Formula, Space group, lab value, Method, Remark, Result
zinc blende ZnSe, F4̄3m, refractive index = 2.4 (at 2500 nm), HSE06+D3, "of the electrons alone, at long wavelengths", optical refractive index 2.45; birefringence magnitude 0.000
double perovskite Cs₂NaFeCl₆, -, -, MS2, -, ΔEf -1.66 eV per atom
beta-UO3, P21, band gap = 2.17 eV (experimental value quoted from Idriss), LAK, -, calculated energy band gap 1.82 eV
Pb, Fm-3m, "C44 = 14 GPa (fcc, single crystal)", PBEsol, -, C33 55.9 GPa; C44 19.9 GPa; C66 19.9 GPa
L21 Rh₂MnSn, -, -, r2SCAN, -, spin moment at the Rh site 0.52 Bohr magnetons; spin moment at the Mn site 4.01 Bohr magnetons
Mn2 Ti1, P6₃/mmc, -, vdW-DF2, -, net magnetization 0.19 μ_B/atom
Ni3Sn-type Sc₃In, -, "Debye temperature = 343 K (from elastic constants, sound velocity)", BLYP, -, P-wave velocity 4.88 km/s; transverse speed of sound 2.78 km/s; T_Debye 319 K
orthorhombic BaI₂, -, -, HSEsol, -, calculated energy band gap 4.14 eV
α-ZrCr₂, -, -, r2SCAN, -, rigidity modulus μ of the isotropic aggregate 49.4 GPa; polycrystalline elastic modulus E 123 GPa; isotropic Poisson's ratio 0.250
α-Ce₃Al, -, volume = 29.27 Å³/atom (diffraction), SCAN, -, atomic volume 26.2 A^3/atom
stannite Cu2ZnGeSe4, I-42m, "a = 5.622, c = 11.06 Å (stannite, 300 K)", r2SCAN, -, a 5.579 angstrom; unit cell dimension c 11.186 angstrom
chalcopyrite CuInS₂, I4̄2d, volume = 21.22 Å³/atom (diffraction), vdW-DF-cx, -, atomic volume 21.0 A^3/atom
D022 VNi₃, I4/mmm, -, revPBE, -, net magnetization 0.00 μ_B/atom
beta-SrCN2, R-3m, -, HSE06, -, calculated Eg (direct) 5.33 eV
cubic BaSnO3, Pm-3m, -, HSE06, -, ΔEf -2.26 eV per atom
Cd1 Cl2, R3̄m, -, r2SCAN0, the highest polar mode's, transverse optical phonon frequency at the Γ point 209 cm⁻¹
La5 Si3, I4/mcm, -, vdW-DF3-opt2, -, spin moment at the La site 0.00 Bohr magnetons
sigma-Ta₂Al, -, "a = 9.828, c = 5.232 Å (Nb2Al type)", HSE06, -, a 9.914 angstrom; unit cell dimension c 5.189 angstrom
ilmenite NiTiO3, R-3, "a = 5.037, c = 13.803 Å (diffraction)", PBEsol, -, a 5.002 angstrom; unit cell dimension c 13.552 angstrom
rhombohedral Sb, R-3m, volume = 30.20 Å³/atom (diffraction), B3LYP, it relaxed far from the starting structure, atomic volume 75.3 A^3/atom
B1 GdAs, -, -, rev-vdW-DF2, -, net magnetization 3.50 μ_B/atom
α′-Ga₂S₃, Cc, "a = 11.121, b = 6.409, c = 7.012 Å (powder, synchrotron X-ray diffraction, on the paper's own axes)", B3LYP, -, a 11.586 angstrom; cell length b 6.623 angstrom; unit cell dimension c 7.197 angstrom; angle between the a and c axes 121.26 deg
EuO, Fm-3m, C44 = 54.2 GPa (78 K), LAK, -, C33 214 GPa; C44 54.4 GPa; C66 54.4 GPa
zinc blende SiC, -, "shear modulus = 168 GPa (β, single crystal, unrelaxed, resolved on {111}<110> slip system, from measured elastic constants), Young's modulus = 400 GPa (β, ceramic), Poisson's ratio = 0.16 (β, cubic, polycrystal, CVD material), C11 = 390 GPa (cubic), C12 = 142 GPa (zinc blende (3C, beta), quoted earlier experiment)", r2SCAN0, -, rigidity modulus μ of the isotropic aggregate 213 GPa; polycrystalline elastic modulus E 493 GPa; isotropic Poisson's ratio 0.159; C11 435 GPa; C12 144 GPa; C13 144 GPa